First-principles data

compound	symmetry	method	result	expt.
Na3VO4	P63mc	r²SCAN	electronic permittivity by r2SCAN 2.52	-
Zn₃BN₃	R3c, No. 161	r²SCAN	density 5.32 g/cm³; energy above competing phases 79 meV/atom; cohesive energy 3.90 eV/atom	-
BaMnPd₆	Fm3̄m, No. 225	r²SCAN	largest atomic moment 4.40 μB; magnetisation 0.00 T; size of the spin polarisation at Fermi level 0.00 %; lead of parallel spins over the best other order -35 meV per magnetic atom	-
NiAu₄S₃	P1, No. 1	r²SCAN+rVV10	theoretical band gap 0.00 eV	-
Y₂AgCuO₄	Pmm2, No. 25	r²SCAN	volume 13.2 Å³ per atom	-
Cu₃Sn₂	P6̄m2, No. 187	r²SCAN	theoretical band gap 0.00 eV	-
KSrNbVO₆	I4₁22, No. 98	r²SCAN	volume 12.1 Å³ per atom	-
Mo5NiP2	C2	r²SCAN+rVV10	formation energy -0.32 eV per atom	-
BeV4O9	P4/n	r²SCANh	theoretical band gap 2.45 eV	-
Ca₂Cu₁₁N	Pmmm, No. 47	the learned potential PET-MAD, at its own relaxed structure and not DFT's	volume in a learned potential, at its own relaxed structure 14.17 Å³ per atom; formation energy in a learned potential, at its own relaxed structures -0.093 eV per atom; energy above rivals in a learned potential, at its own relaxed structures 100 meV per atom	-
CuMgCoO₃	P4/nmm, No. 129	r²SCAN+U	largest atomic moment 2.61 μB; magnetisation 0.41 T; size of the spin polarisation at Fermi level 100 %; lead of parallel spins over the best other order -34 meV per magnetic atom	-
ZnW₂O₅	P1, No. 1	r²SCAN	formation energy -1.94 eV per atom	-
FeCoAl₃	P4mm, No. 99	r²SCAN	theoretical band gap 0.00 eV	-
Cu₃AlO₆	Pmma, No. 51	r²SCAN+U	density 5.39 g/cm³; energy above competing phases 141 meV/atom; states at Fermi level 0.09 per eV per atom	-
AlRuO3	P21/c	PET-OMat, harmonic, on a structure that the potential relaxed and DFT didn't	lowest optical phonon at Γ (negative if imaginary) by a learned potential 40 cm⁻¹; highest phonon at Γ without the LO shift by a learned potential 804 cm⁻¹; lowest phonon among the waves that double the cell (negative if imaginary) by a learned potential -37 cm⁻¹; most imaginary phonon (negative, or 0 if there is none) by a learned potential -37 cm⁻¹; top of the phonon spectrum by a learned potential 821 cm⁻¹	-
cobalt monohydride	Fm3̄m, No. 225	r²SCAN	largest atomic moment 1.55 μB; magnetisation 0.00 T; lead of parallel spins over the best other order -38 meV per magnetic atom	ordered moment 1.3 μB (powder, for Co)
Mn₂Au₃Sb₃	F4̄3m, No. 216	r²SCAN+rVV10	density 9.87 g/cm³; energy above competing phases 124 meV/atom; cohesive energy 3.42 eV/atom; states at Fermi level 0.23 per eV per atom	-
bismuth cobaltite	Cc, No. 9	r²SCAN+U	formation energy -1.22 eV per atom	-
Mn8Ge	I4/mmm	r²SCAN	volume 14.3 Å³ per atom	-
Mg₃AgSb₃	P2₁/m, No. 11	r²SCAN+rVV10	net magnetic moment 0.00 μB per atom	-
Fe₃Co₃Pt₂	R3̄m, No. 166	r²SCAN	largest atomic moment 3.11 μB; magnetisation 1.78 T; size of the spin polarisation at Fermi level 56 %; lead of parallel spins over the best other order 156 meV per magnetic atom	-
MnCrTe2	P2/c	r²SCAN+rVV10	largest atomic moment 4.34 μB; magnetisation 0.00 T; size of the spin polarisation at Fermi level 0.00 %; lead of parallel spins over the best other order -37 meV per magnetic atom	-
Hg₂AuGaTe₄	I4̄2m, No. 121	r²SCAN+rVV10	volume 32.1 Å³ per atom	-
FeGa2S5	Pmn21	HSE06+D3	largest atomic moment 3.51 μB; magnetisation 0.29 T	-